Compound	Symmetry	System	measured	Functional	Remark	Atomic volume [A^3/atom]
InAl3P4	Cm	-	-	HSE	-	21.7
Pt2 S3 Se3 Ta1	P3m1	-	-	rVV10	-	21.2
zirconium sulfide ZrS3	P21/m	+1.5% strain applied along the [010] axis	-	GFN1-xTB (tight binding)	doubtful: it relaxed to a cell whose proportions differ from the given one's by over 8%	19.0
C2 N6 Si1 Y2	C2/m	-	-	PET-OMat-S (machine-learned potential)	-	13.6
rhombohedral BaTiO3	-	+1% strain applied along the [11-20] axis	unstrained BaTiO3 (R3m): volume = 12.84 Å³/atom (diffraction)	GGA-PBEsol	-	12.7
inverse spinel Mg2SnO4	Imma	-	-	rev-vdW-DF2	-	12.1
strontium rhodium arsenide SrRh2As2	I4/mmm	-	-	GGA-PBEsol	-	19.3
cadmium mercury sulfide CdHgS2	Cm	-	-	HSE	-	25.7
K2 Rb2 S1 Se1	Pmn21	-	-	MACE-MPA-0 (machine-learned potential)	-	35.0
Mo3Co2Ni	P-6m2	-	-	HSE	doubtful	13.6
francium rubidium potassium hydride FrRbKH3	C2/m	-	-	r²SCAN+rVV10	-	27.0
Mo-Ni compound MoNi5	Cmmm	-	-	HSE	-	11.1
Ag2 Ba2 S4 Se1 Te1 Y2	Amm2	-	-	PET-MAD-S 1.6 (machine-learned potential)	-	27.1
rhombohedral Bi2Te3	R-3m	-3% uniaxial strain along [11-20]	unstrained Bi2Te3 (R-3m): volume = 33.95 Å³/atom (diffraction)	rev-vdW-DF2	-	35.7
MgZn6Se7	R3m	-	-	r²SCAN	-	23.2
Al1 Ga3 P1 Sb3	Cm	-	-	GGA-PBEsol	-	26.3
As4 Ga3 In2 N1	R3m	(0001) biaxial strain, ε = +2%	-	r²SCAN+rVV10	-	22.7
tungsten vanadium carbide W2VC3	Cm	-	-	r²SCAN	-	10.0
Cd1 Ge1 In2 N4	I-42m	-	-	LDA	-	13.8
FrKI2	R-3m	-	-	r²SCAN	-	52.9
In4GaP5	I-4	-	-	r²SCAN+D3(BJ)-ATM	-	24.3
Ga1 I1 O6 Ra1	P312	-	-	r²SCAN+D4	-	15.3
O6 Sb1 Sc1 Zn2	R3	+2.4% strain applied along the [0001] axis	-	r²SCAN	-	11.2
lanthanum gallium cobalt oxide La2GaCoO6	R-3	-	-	GGA-PBEsol	-	11.2
zinc-blende HgS	-	-	volume = 25.05 Å³/atom (diffraction)	HSE	-	26.0
Al6 As1 N4 P1	P3m1	-	-	r²SCAN+D4	-	13.4
Br1 K2 O1 Rb1	P4/mmm	-	-	LDA	-	27.3
Cu-Ag compound Cu5Ag	P-6m2	-	-	r²SCAN	-	12.6
Zr-Ti-Ag compound ZrTi2Ag	P4/mmm	-	-	MS-B86bl	-	18.7
rutile SnO2	P42/mnm	(100) biaxial strain, ε = -1.2%	unstrained SnO2 (P42/mnm): volume = 11.97 Å³/atom (diffraction)	GGA-PBEsol	-	12.1
Cu4Zn2Sn2Se7S	P1	at 4.5 GPa	-	r²SCAN	-	21.4
W-Mo-Al compound W2MoAl	P42/mmc	-	-	r²SCAN	-	15.3